{"formula": "monoclinic Mn2NbVO8", "sg": "P2/m", "xc": "rMS-RPBEl", "net magnetization [μB per atom]": 0.63}
{"formula": "W3MoSe4Te4", "sg": "Pm", "case": "+3% biaxial strain in the (001) plane", "xc": "r²SCAN+rVV10", "near-Fermi-level density of states (DOS, window half-width ≈ 0.4 eV) [states/eV per atom]": 0.294}
{"formula": "monoclinic I2Br", "sg": "C2", "case": "-1% uniaxial strain along [100]", "xc": "GLLB-SC", "effective mass of electrons [m₀]": 0.87}
{"formula": "Ta11W", "sg": "Cmmm", "case": "+4.5% biaxial strain in the (001) plane", "xc": "r²SCAN", "unit cell dimension a [Å]": 4.869, "cell length b [Å]": 14.61, "lattice constant c [Å]": 6.223, "mass density [g/cm^3]": 16.31, "mean nearest-neighbour distance [Å]": 2.868, "shortest W nearest-neighbour distance [Å]": 2.849}
{"formula": "monoclinic Al4SiO8", "sg": "C2/m", "case": "-1.2% biaxial strain in the (001) plane", "xc": "GGA-PBEsol", "volume per atom [A^3/atom]": 9.4}
{"formula": "rhombohedral LaZrN2", "sg": "R-3m", "case": "+2.25% biaxial strain in the (0001) plane", "xc": "r²SCAN", "calculated band gap Eg [eV]": 0.00}
{"formula": "monoclinic AgGa2S3Cl", "sg": "Cm", "xc": "r²SCAN", "mean bond length between the Cl site and its 2 nearest neighbours [Å]": 2.448}
{"formula": "K2LiAg3V2O8", "sg": "P-4", "case": "-2% biaxial strain in the (001) plane", "xc": "PET-OMat-S+D3(BJ) (machine-learned potential)", "elastic strain energy [meV atom⁻¹]": 1.537, "mean in-plane stress σ∥ (positive = tensile) [GPa]": -0.724}
{"formula": "hexagonal IrCo5", "sg": "P-62m", "xc": "MACE-MPA-0 (machine-learned potential)", "E_form [eV per atom]": 0.01}
{"formula": "tetragonal Np2Rh2Sn", "sg": "P4/mbm", "case": "+1% uniaxial strain along [001]", "xc": "GGA-PBEsol", "average Poisson strain [%]": -0.406}
{"formula": "trigonal NbSn2S5Se", "sg": "P3m1", "xc": "r²SCAN+rVV10", "volume per atom [A^3/atom]": 22.3}
{"formula": "tetragonal Ta6Mo", "sg": "I4/mmm", "case": "-4.5% biaxial strain in the (110) plane", "xc": "r²SCAN", "volume per atom [A^3/atom]": 17.0}
{"formula": "VO2(R)", "case": "+1.5% uniaxial strain along [110], other dimensions held", "xc": "LDA", "calculated band gap Eg [eV]": 0.00, "experiment": "unstrained VO2 (monoclinic, P21/c): band gap 0.7 eV (low-temperature semiconducting phase)"}
{"formula": "Y3ScO6", "sg": "R3", "case": "+0.8% uniaxial strain along [0001]", "xc": "r²SCAN+D3(BJ)-ATM", "remark": "doubtful", "hole effective mass mh* harmonically averaged over directions [m₀]": 2.503}
{"formula": "monoclinic FeAlO4", "sg": "P21/c", "xc": "PBEsol+DMFT", "remark": "not the ground state", "calculated band gap Eg [eV]": 0.75}
{"formula": "tetragonal Ti3Cr2C2N3", "sg": "I4mm", "case": "at 12 GPa", "xc": "PBEsol+SOC", "net magnetization [μB per atom]": 0.27}
{"formula": "2H-CuAlO2", "xc": "rigid-ion Morse (force field)", "volume per atom [A^3/atom]": 9.8, "experiment": "volume 9.99 Å³/atom (diffraction)"}
{"formula": "hexagonal RbY2TlSe4", "sg": "P-6m2", "case": "+2% biaxial strain in the (11-20) plane, other dimensions held", "xc": "SG4", "remark": "doubtful", "effective mass of electrons [m₀]": 0.67}
{"formula": "trigonal Ge3SeTe2", "sg": "P3m1", "xc": "vdW-DF3-opt2", "hole effective mass mh* harmonically averaged over directions [m₀]": 0.204}
{"formula": "hexagonal BaMgAu", "sg": "P-62m", "case": "-1.5% uniaxial strain along [11-20]", "xc": "GGA-PBEsol", "elastic strain energy [meV atom⁻¹]": 0.530, "longitudinal stress in uniaxial tension (+) or compression (−) [GPa]": -0.371}
{"formula": "tetragonal Mn3N2", "sg": "I4/mmm", "case": "-1% biaxial strain in the (001) plane", "xc": "PET-OMat-S (machine-learned potential)", "remark": "not the ground state", "elastic strain energy [meV atom⁻¹]": 2.094, "mean in-plane stress σ∥ (positive = tensile) [GPa]": -3.761}
{"formula": "hexagonal SnO2", "sg": "P6222", "xc": "PET-OMat-S (machine-learned potential)", "volume per atom [A^3/atom]": 23.1, "experiment": "SnO2 (P42/mnm): volume 11.91 Å³/atom (diffraction)"}
{"formula": "orthorhombic CH4N2O", "sg": "P21212", "xc": "rVV10", "effective mass of electrons [m₀]": 0.84}
{"formula": "tetragonal SrCu2Se4", "sg": "I41/a", "case": "+2.4% biaxial strain in the (001) plane", "xc": "PET-OMat-S (machine-learned potential)", "volume per atom [A^3/atom]": 26.5}
{"formula": "tetragonal HfTiIn4Al6", "sg": "I-42m", "xc": "PET-MAD-S 1.6 (machine-learned potential)", "lowest zone-center optical phonon frequency (negative if imaginary) [cm-1]": 78.19}
{"formula": "cubic Ba4Al6O12Te", "sg": "I-43m", "xc": "PBEsol0", "calculated band gap Eg [eV]": 4.30}
{"formula": "orthorhombic Ba2SrAu3In9", "sg": "Fmm2", "xc": "GGA-PBEsol", "near-Fermi-level density of states (DOS, window half-width ≈ 0.4 eV) [states/eV per atom]": 0.414}
{"formula": "tetragonal BeMnO2", "sg": "I-42d", "xc": "PBEsol+U+SOC", "remark": "not the ground state", "net magnetization [μB per atom]": 1.25}
{"formula": "rhombohedral SbBSe", "sg": "R-3m", "xc": "rVV10", "volume per atom [A^3/atom]": 19.8}
{"formula": "hexagonal YRh2Zn3", "sg": "P6/mmm", "xc": "HSE", "near-Fermi-level density of states (DOS, window half-width ≈ 0.2 eV) [states/eV per atom]": 0.438}
{"formula": "tetragonal TiN", "sg": "I4/mmm", "xc": "PBEsol+DMFT", "calculated band gap Eg [eV]": 0.00, "experiment": "TiN (phase not stated): band gap 0 eV (metallic, no gap)"}
{"formula": "triclinic GaB4As3PSb", "sg": "P1", "case": "-2% biaxial strain in the (100) plane", "xc": "GGA-PBEsol", "volume per atom [A^3/atom]": 15.0}